Calculated properties

Within r2SCAN, RhNiCs2S4 (P2/c) (2 + 2 superlattice) is found to have an average bond length from Rh to its 6 closest atoms of 2.421 Å and an average bond length from Ni to its 6 closest atoms of 2.420 Å. Within HSE06, Pt3Ni3Ti4 (C2/m) (2 + 2 superlattice) is found to have a density of electronic states g(E) within roughly 0.4 eV on either side of the Fermi level of 0.381 states/eV per atom. Within WC, Ba2HFI2 (P-4m2) (1 + 1 superlattice) is found to have an electron effective mass of 0.50 m₀. ScSbIn2O6 (R3) (1 + 1 superlattice) was studied in OFR2, where its electron effective mass equals 4.18 m₀. Within PET-OMAD-S (machine-learned potential), InSnCu2 (P-6m2) (3 + 3 superlattice) is found to have a volume of 18.2 Å³ per atom. In the lab, Rh3GdC (Pm-3m) shows a saturation moment per atom of 1.402 μB (cubic perovskite, powder, in a saturating field, SQUID magnetometry). Rh3GdC (Pm-3m) was studied in PBEsol+U+SOC, where its total magnetic moment per atom equals 1.39 μB/atom. YbPtSb (F-43m) was studied in LAK, where its density of electronic states g(E) within roughly 0.4 eV on either side of the Fermi level equals 0.644 states/eV per atom. As measured, Ag0.5Au0.5 (alloy, Fm-3m) has a formation enthalpy of -0.95 kcal/mol (solid solution). Within MS2, AgAu (R-3m) is found to have an E_f of -0.05 eV per atom. CuPtCo (C2/m) was studied in PBEsol, where its E_f equals -0.01 eV per atom. Within HSE06, Cu4ScGd (Pmma) (1 + 1 superlattice) is found to have a total magnetic moment per atom of 1.24 μB/atom. When SiC (P63mc) is measured, the band gap is 3.25 eV (4H, 298 K). Within HSE06, 4H-silicon carbide (P6_3mc) is found to have a calculated band-gap energy of 3.17 eV. Mg2TiNb2In (Amm2) (1 + 1 superlattice) was studied in PBEsol, where its average bond length from Nb to its 12 closest atoms equals 2.986 Å.